DFT results

Crystal, Space group, System, Method, Remark, Result, experiment
monoclinic GaAlSb₂, "Cm, No. 8", [100] axis strained uniaxially by +1.2%, PBEsol, -, longest distance from Ga to its first shell of neighbours 2.670 Å; mean transverse strain -0.257 %, -
CaIrO3-type Ga₂O₃, -, -, PBE0@PBE, -, theoretical band gap 3.4 eV, "Ga2O3 (monoclinic, C2/m): band gap = 4.9 eV"
orthorhombic BaTiO₃, -, -, GW (G0W0@PBE), -, theoretical smallest direct gap 4.042 eV, "BaTiO3 (tetragonal, P4mm): smallest direct gap = 3.13 eV (single crystal, 298 K, from k^2 extrapolation, optical absorption edge)"
orthorhombic Sr₃Ru₂SnO₉, "Cmmm, No. 65", -, PBEsol, -, density of states within about 0.4 eV of the Fermi level 0.356 states/eV per atom; spin polarisation near the Fermi level -12.01 %; largest spin moment on one atom 1.326 μB, -
orthorhombic GeSi₃O₈, "Fmm2, No. 42", -, HSE06@PBE, -, theoretical smallest direct gap 6.347 eV, -
tetragonal YBi₂Pb, "P4/mmm, No. 123", -, BLYP, doubtful: it relaxed to a cell whose proportions differ from the given one's by over 8%, volume 33 Å³ per atom, -
orthorhombic Ag₂Na₂Cl₃Br, "Pmm2, No. 25", "(001) in-plane biaxial strain of +2.4%, no out-of-plane cell relaxation", PBE, -, "energy relative to the unstrained cell 4.525 meV/atom; mean in-plane stress, positive in tension 1.396 GPa", -
CaSrSn2O6, P4/mmm, -, RPBE, doubtful, hole mass (harmonic mean over directions) 1.049 m_e, -
tetragonal CsY₂CAs, "P4mm, No. 99", under biaxial strain of -0.5% in the (001) plane, PBE, -, lattice constant a 4.772 Å; lattice constant c 7.647 Å; density 3.792 g/cm³; mean distance to the nearest neighbour 2.734 Å; shortest distance from Cs to its first shell of neighbours 3.426 Å; longest distance from Cs to its first shell of neighbours 3.426 Å, -
orthorhombic NbNH, "Pmn2₁, No. 31", -, TPSS, -, theoretical band gap 0.0 eV, -
monoclinic W₃MoS₂Te₆, "Pm, No. 6", -, rev-vdW-DF2, -, volume 24 Å³ per atom, -
TiN, -, -, PBE, -, volume 10 Å³ per atom, volume = 9.49 Å³/atom (diffraction)